r²SCAN predicts that Y3Mg3Cu2Au (space group P-62m) (remark: metallic, and in good metals electrons carry most of the heat) has a B/G of 2.95, a longitudinal speed of sound of 4.16 km/s, a transverse sound velocity of 2.01 km/s, an average sound velocity of 2.26 km/s, a T_Debye of 241 K and a minimum lattice thermal conductivity κ_min of 0.58 W m-1 K-1.
r²SCAN predicts that Ca2N2Se (space group P-1) has a B/G of 1.80, a longitudinal speed of sound of 5.54 km/s, a transverse sound velocity of 3.13 km/s, an average sound velocity of 3.48 km/s, a T_Debye of 392 K and a minimum lattice thermal conductivity κ_min of 0.94 W m-1 K-1.
r²SCAN predicts that BaRh2O6 (space group P-31m) has a B/G of 2.72, a longitudinal speed of sound of 5.04 km/s, a transverse sound velocity of 2.50 km/s, an average sound velocity of 2.81 km/s, a T_Debye of 341 K and a minimum lattice thermal conductivity κ_min of 0.93 W m-1 K-1.
r²SCAN predicts that BaLu2O4 (space group Cmcm) has a B/G of 2.00, a longitudinal speed of sound of 5.03 km/s, a transverse sound velocity of 2.76 km/s, an average sound velocity of 3.07 km/s, a T_Debye of 371 K and a minimum lattice thermal conductivity κ_min of 0.96 W m-1 K-1.
r²SCAN gives Cr3Pd12Zn (space group P4/mmm) (remark: metallic, and in good metals electrons carry most of the heat) a B/G of 3.07, a longitudinal speed of sound of 4.79 km/s, a transverse sound velocity of 2.28 km/s, an average sound velocity of 2.57 km/s, a T_Debye of 312 K and a minimum lattice thermal conductivity κ_min of 0.87 W m-1 K-1.
r²SCAN gives Hf2Ni2GaSb (space group I-42d) a B/G of 1.65, a longitudinal speed of sound of 4.98 km/s, a transverse sound velocity of 2.88 km/s, an average sound velocity of 3.20 km/s, a T_Debye of 366 K and a minimum lattice thermal conductivity κ_min of 0.88 W m-1 K-1.
r²SCAN predicts that In2IrO6 (space group P42/mnm) has a B/G of 3.00, a longitudinal speed of sound of 5.90 km/s, a transverse sound velocity of 2.83 km/s, an average sound velocity of 3.19 km/s, a T_Debye of 411 K and a minimum lattice thermal conductivity κ_min of 1.2 W m-1 K-1.
r²SCAN predicts that In2(TeO3)3 (space group Pnma) has a B/G of 1.89, a longitudinal speed of sound of 4.17 km/s, a transverse sound velocity of 2.32 km/s, an average sound velocity of 2.58 km/s, a T_Debye of 314 K and a minimum lattice thermal conductivity κ_min of 0.82 W m-1 K-1.
r²SCAN+rVV10 predicts that PdCr(NH3)4O4 (space group I41/amd) has a B/G of 3.78, a longitudinal speed of sound of 4.43 km/s, a transverse sound velocity of 1.96 km/s, an average sound velocity of 2.21 km/s, a T_Debye of 316 K and a minimum lattice thermal conductivity κ_min of 1.1 W m-1 K-1.
r²SCAN gives BaCa2Au3 (space group Cmmm) (remark: metallic, and in good metals electrons carry most of the heat) a B/G of 2.49, a longitudinal speed of sound of 2.89 km/s, a transverse sound velocity of 1.48 km/s, an average sound velocity of 1.66 km/s, a T_Debye of 166 K and a minimum lattice thermal conductivity κ_min of 0.37 W m-1 K-1.
r²SCAN+U gives Sr9Co2Mn5O21 (space group C2/c) a B/G of 1.84, a longitudinal speed of sound of 6.09 km/s, a transverse sound velocity of 3.42 km/s, an average sound velocity of 3.80 km/s, a T_Debye of 483 K and a minimum lattice thermal conductivity κ_min of 1.3 W m-1 K-1.
r²SCAN gives Ba2Zn7F18 (space group P-1) a B/G of 2.54, a longitudinal speed of sound of 4.81 km/s, a transverse sound velocity of 2.45 km/s, an average sound velocity of 2.74 km/s, a T_Debye of 350 K and a minimum lattice thermal conductivity κ_min of 1.0 W m-1 K-1.
When Mo6Co6C (Fd-3m) is measured, the Debye temperature is 481 K (calorimetric, T^3 term of low-temperature specific heat). r²SCAN gives eta-carbide Mo6Co6C (remark: metallic, and in good metals electrons carry most of the heat) a B/G of 2.67, a longitudinal speed of sound of 6.38 km/s, a transverse sound velocity of 3.19 km/s, an average sound velocity of 3.58 km/s, a T_Debye of 460 K and a minimum lattice thermal conductivity κ_min of 1.3 W m-1 K-1.
r²SCAN gives La2MgPd3Zn4 (space group P-4m2) (remark: metallic, and in good metals electrons carry most of the heat) a B/G of 3.55, a longitudinal speed of sound of 3.95 km/s, a transverse sound velocity of 1.79 km/s, an average sound velocity of 2.02 km/s, a T_Debye of 222 K and a minimum lattice thermal conductivity κ_min of 0.57 W m-1 K-1.
r²SCAN+rVV10 gives Ba2RhCuN (space group P4/mmm) (remark: metallic, and in good metals electrons carry most of the heat) a B/G of 2.15, a longitudinal speed of sound of 4.07 km/s, a transverse sound velocity of 2.18 km/s, an average sound velocity of 2.44 km/s, a T_Debye of 251 K and a minimum lattice thermal conductivity κ_min of 0.56 W m-1 K-1.
r²SCAN+rVV10 predicts that RhVTe4 (space group Cm) (remark: metallic, and in good metals electrons carry most of the heat) has a B/G of 2.11, a longitudinal speed of sound of 3.01 km/s, a transverse sound velocity of 1.62 km/s, an average sound velocity of 1.81 km/s, a T_Debye of 184 K and a minimum lattice thermal conductivity κ_min of 0.41 W m-1 K-1.
r²SCAN+rVV10 predicts that Y4BiPTe2 (space group P2/m) (remark: metallic, and in good metals electrons carry most of the heat) has a B/G of 1.64, a longitudinal speed of sound of 4.46 km/s, a transverse sound velocity of 2.59 km/s, an average sound velocity of 2.87 km/s, a T_Debye of 281 K and a minimum lattice thermal conductivity κ_min of 0.58 W m-1 K-1.
r²SCAN+rVV10 gives C27H29NO6S (space group P1) a B/G of 2.55, a longitudinal speed of sound of 3.69 km/s, a transverse sound velocity of 1.87 km/s, an average sound velocity of 2.10 km/s, a T_Debye of 301 K and a minimum lattice thermal conductivity κ_min of 0.96 W m-1 K-1.
r²SCAN gives Ca2Cu4AlGe3 (space group P-4m2) (remark: metallic, and in good metals electrons carry most of the heat) a B/G of 1.94, a longitudinal speed of sound of 5.12 km/s, a transverse sound velocity of 2.83 km/s, an average sound velocity of 3.15 km/s, a T_Debye of 364 K and a minimum lattice thermal conductivity κ_min of 0.90 W m-1 K-1.
r²SCAN gives CsNH2SO3 (space group P21/c) a B/G of 1.88, a longitudinal speed of sound of 3.00 km/s, a transverse sound velocity of 1.68 km/s, an average sound velocity of 1.87 km/s, a T_Debye of 226 K and a minimum lattice thermal conductivity κ_min of 0.59 W m-1 K-1.
r²SCAN predicts that Ba3Zn2Ga4 (space group P-6m2) (remark: metallic, and in good metals electrons carry most of the heat) has a B/G of 1.95, a longitudinal speed of sound of 3.52 km/s, a transverse sound velocity of 1.94 km/s, an average sound velocity of 2.16 km/s, a T_Debye of 210 K and a minimum lattice thermal conductivity κ_min of 0.44 W m-1 K-1.
r²SCAN predicts that Pd9AuIn2 (space group P4/mmm) (remark: metallic, and in good metals electrons carry most of the heat) has a B/G of 4.21, a longitudinal speed of sound of 4.25 km/s, a transverse sound velocity of 1.81 km/s, an average sound velocity of 2.04 km/s, a T_Debye of 242 K and a minimum lattice thermal conductivity κ_min of 0.69 W m-1 K-1.
r²SCAN+U predicts that Sr2FeAsO6 (space group Fm-3m) has a B/G of 1.58, a longitudinal speed of sound of 7.47 km/s, a transverse sound velocity of 4.37 km/s, an average sound velocity of 4.85 km/s, a T_Debye of 641 K and a minimum lattice thermal conductivity κ_min of 1.8 W m-1 K-1.
r²SCAN+rVV10 predicts that C15H10KNO5 (space group P21) has a B/G of 2.69, a longitudinal speed of sound of 4.49 km/s, a transverse sound velocity of 2.24 km/s, an average sound velocity of 2.51 km/s, a T_Debye of 351 K and a minimum lattice thermal conductivity κ_min of 1.1 W m-1 K-1.